Measurements on InP (F-43m) find a thermal conductivity of 0.68 W/(cm K) (300 K, n-type). According to r²SCAN, zinc blende InP has a κ<sub>L</sub> along a at room temperature (BTE, r2SCAN) of 74.32 W/mK, a phonon thermal conductivity along b at room temperature from r²SCAN Boltzmann transport calculations of 74.32 W/mK, a lattice thermal conductivity along the c axis at room temperature (BTE, r2SCAN) of 74.32 W/mK, a Λ at κ<sub>cum</sub>/κ<sub>L</sub> = 0.5 (r2SCAN phonon BTE, 300 K) of 733.0 nm, a mean κ<sub>lat</sub> at room temperature with no phonon–isotope scattering (r2SCAN phonon BTE) of 75.02 W/mK and a τ<sub>4ph</sub>⁻¹/τ<sub>tot</sub>⁻¹ for heat-carrying modes (r2SCAN-BTE, T = 300 K) of 32.2 %.
At the r²SCAN level, Al<sub>4</sub>FeMn<sub>3</sub> in P4/mmm, no. 123 shows a volume of 14 Å³ per atom.
According to r2SCAN+U, LiNbO3-type TiMnO<sub>3</sub> (remark: without scattering by spins) has an a-axis lattice thermal conductivity κ<sub>lat</sub> at room temperature (r2SCAN+U, phonon BTE) of 7.61 W/mK, a r2SCAN+U phonon thermal conductivity in the b direction at room temperature from the Boltzmann transport equation of 7.61 W/mK, a κ<sub>ph</sub> ∥ c (300 K, BTE, r2SCAN with Hubbard U) of 7.40 W/mK, a largest eigenvalue of κ<sub>lat</sub> (r2SCAN+U, phonon BTE, T = 300 K) of 7.61 W/mK and an average lattice thermal conductivity of the isotopically pure crystal at room temperature (BTE, r2SCAN+U) of 7.55 W/mK.
Experimentally, Ag3CsSe2 (C2/m) has a volume of 26.02 Å³/atom (diffraction). According to r2SCAN+rVV10, Ag<sub>3</sub>CsSe<sub>2</sub> in C2/m, no. 12 has a volume of 26 Å³ per atom.
At the HSE level, ZnMg<sub>2</sub>Te<sub>3</sub> in Cc, no. 9 shows a formation energy of -0.9 eV per atom.
At the r²SCAN level, the (131) surface of Zr2Se3 in C2/m shows a WF of 3.9 eV.
At the r²SCAN level, AgMgLa in P-62m, no. 189 shows a crystal density of 5.70 g/cc, a decomposition energy ΔE<sub>d</sub> (compound minus competing phases) of -16 meV atom⁻¹, a cohesive energy (E<sub>coh</sub>) of 3.11 eV per atom and an electronic DOS g(E<sub>F</sub>) of 1.04 per eV per atom.
At the r²SCAN level, Al<sub>2</sub>Ca<sub>3</sub>P<sub>4</sub> in C2/c, no. 15 shows a maximum directional lattice thermal conductivity at room temperature from the Boltzmann transport equation with r2SCAN of 2.93 W/mK.
Measurements on Os2Ge3 (Pbcn) find a volume of 14.96 Å³/atom (diffraction). According to r²SCAN, Os2Ge3 in Pbcn has a volume of 15 Å³ per atom.
At the HSE level, MgAg<sub>2</sub>GeO<sub>4</sub> in I-4, no. 82 (remark: with a line 92% as strong at 738 cm⁻¹) shows a wavenumber of the most intense infrared band calculated with HSE06 of 467 cm^-1.
According to r²SCAN, erbium niobate in C2/c has a crystal density of 7.48 g/cc and a decomposition energy ΔE<sub>d</sub> (compound minus competing phases) of -112 meV atom⁻¹.
According to r2SCAN with the gap of HSE06, with independent particles, chalcopyrite CuInS2 in I-42d has a maximum principal index of refraction at λ = 1310 nm of 2.86.
At the r2SCAN+rVV10 level, Sr<sub>3</sub>Ge<sub>2</sub>O<sub>7</sub> in I4/mmm, no. 139 shows a volume of 12 Å³ per atom.
According to r2SCAN+rVV10, without spin-orbit coupling, over all directions, Sr<sub>3</sub>GeO<sub>5</sub> in I4cm, no. 108 has an effective mass of electrons of 0.42 m0.
At the r²SCAN level, RuZr<sub>2</sub>Si<sub>2</sub> in C2/m, no. 12 shows a crystal density of 6.65 g/cc, a decomposition energy ΔE<sub>d</sub> (compound minus competing phases) of 15 meV atom⁻¹, a cohesive energy (E<sub>coh</sub>) of 6.37 eV per atom and an electronic DOS g(E<sub>F</sub>) of 0.41 per eV per atom.
According to r²SCAN, a NbZrSi(110) slab in Pnma, no. 62 has a WF of 3.8 eV.
According to r²SCAN, the (041) surface of SrAg4Si2 in Cmmm has a surface energy σ of 0.9 J/m^2.
According to HSE, Mo<sub>4</sub>O<sub>11</sub> in Pnma, no. 62 has a net magnetization of 0.0 μ_B/atom.
According to r²SCAN, enargite-type Cu<sub>3</sub>PSe<sub>4</sub> has a maximum directional lattice thermal conductivity at room temperature from the Boltzmann transport equation with r2SCAN of 3.34 W/mK.
At the r²SCAN level, an Al<sub>4</sub>AsP<sub>3</sub>(210) slab in P-43m, no. 215 (remark: may be polar) shows a surface energy σ of 1.4 J/m^2.
At the Boltzmann equation in r2SCAN level, Ca<sub>2</sub>Ge<sub>3</sub>O<sub>8</sub> in C2/m, no. 12 shows a wave-like tunneling fraction of the lattice thermal conductivity at room temperature from the Boltzmann transport equation with r2SCAN of 6.38 %, a highest-to-lowest directional ratio of lattice thermal conductivity κ<sub>l</sub> at room temperature obtained by solving the BTE with r2SCAN force constants of 1.66, a κ<sub>lat</sub> along the lowest-conductivity axis (T = 300 K, r²SCAN) of 6.07 W/mK, an average phonon linewidth-to-frequency ratio at room temperature from the Boltzmann transport equation with r2SCAN of 2.51 % and a Tr(κ<sub>L</sub>)/3 at room temperature from DFT (r2SCAN) and the Boltzmann transport equation of 7.59 W/mK.
According to r2SCANh, BeSiP2 in I-42d has a net magnetization of 0.0 μ_B/atom.
According to GGA-PBEsol, In<sub>3</sub>Y<sub>7</sub>N<sub>2</sub> in I4/mmm, no. 139 has a G-modulus of 43 GPa and a modulus of elasticity of 109 GPa.
At the TASK level, zinc blende ZnSe shows a calculated TASK lowest direct band gap minus fundamental band gap of 0.00 eV.
In experiments on Ta2Ni (I4/mcm), the volume is 15.55 Å³/atom (diffraction). According to r²SCAN, CuAl2-type Ta2Ni in I4/mcm has a volume of 15 Å³ per atom.
According to r²SCAN, Ti<sub>3</sub>ZrN in Cmcm, no. 63 has a volume of 16 Å³ per atom.
At the HSE level, GaZnPS in Pmm2, no. 25 shows a calculated minimum vertical gap between the valence and conduction bands of 1.80 eV, a crystal density of 4.04 g/cc and a decomposition energy ΔE<sub>d</sub> (compound minus competing phases) of 94 meV atom⁻¹.
At the r²SCAN level, an Ag<sub>5</sub>Mg<sub>2</sub>(51-1) slab in C2/c, no. 15 shows a WF of 4.1 eV.
At the r²SCAN level, Pu<sub>6</sub>NpO<sub>12</sub> in R-3, no. 148 shows a volume of 15 Å³ per atom.
At the TASK level, GaKSb<sub>4</sub> in Pnma, no. 62 shows a calculated band gap E<sub>g</sub> of 0.9 eV.
According to r²SCAN, PbMg<sub>2</sub>SiP<sub>4</sub> in I-4, no. 82 has a formation energy of -0.4 eV per atom.
At the r²SCAN level, LaNi2In2 in C2/m shows an electrical resistivity at 300 K of 26 μΩ-cm.